r²SCAN predicts that Zn₂PN₃ (Cmc2₁, no. 36) has a volume of 10.4 Å³ per atom.
r2SCAN+rVV10 gives Rb₄OBr₂ (I4/mmm, no. 139) a volume of 35.4 Å³ per atom. Experimentally, Rb4OBr2 (I4/mmm) has a volume of 36.52 Å³/atom (diffraction).